## ordered Mg0.5Zn0.5S0.5Te0.25Se0.25 (Pm, monoclinic)
DFT (LDA) results
calculated band gap: 1.01 eV

## TiMo3Se2Te6 (P3m1, trigonal), -1.5% biaxial strain in the (0001) plane
rev-vdW-DF2 results
calculated band gap: 0.00 eV

## ordered In0.625Ga0.375Se0.875S0.125 (P3m1, trigonal)
HSE06+D3 results
calculated band gap: 1.32 eV

## ScIn3Se4Te2 (Cm, monoclinic)
HSE06+D3(BJ) results
calculated band gap: 0.51 eV

## SbAlP2 (P-4m2), at 2 GPa
AM05 results
calculated band gap: 0.00 eV

## Y2Ni4In3 (P-3m1, trigonal), on the lattice of Y2Pd4In3
HLE17 results
calculated band gap: 0.00 eV

## CdZn3S3Se (Amm2)
HSE06@PBE results
calculated band gap: 2.04 eV

## Mn2Fe3Zn3 (Pmmm, orthorhombic)
DFT-PBEsol results
calculated band gap: 0.00 eV

## Mg2V2O7 (P-1, triclinic), +3% biaxial strain in the (001) plane, other dimensions held
M06-SX results
calculated band gap: 5.23 eV

## C6H16O4P2 (P-1, triclinic)
B1WC results
calculated band gap: 4.85 eV

## ScGa2N3 (Amm2, orthorhombic)
HLE16 results
calculated band gap: 1.26 eV

## V6MnCo (Cmmm), +1.5% biaxial strain in the (010) plane, other dimensions held
HISS results
calculated band gap: 0.00 eV

## Mg5HgSe3Te3 (P3m1, trigonal)
hybrid DFT (HSE06) results
calculated band gap: 1.55 eV

## Ba2OTe (P4/nmm)
DD-PBE0 results
calculated band gap: 2.92 eV
lab value: optical gap 2.93 eV (for light polarised perpendicular to c, at an unstated temperature, by optical absorption, on a thin flake of a single crystal)

## NbZrSTe3 (P3m1)
rVV10 results
calculated band gap: 0.00 eV

## GaAlS3 (Cmc21), -2.25% biaxial strain in the (010) plane, other dimensions held
rev-vdW-DF2 results
calculated band gap: 2.47 eV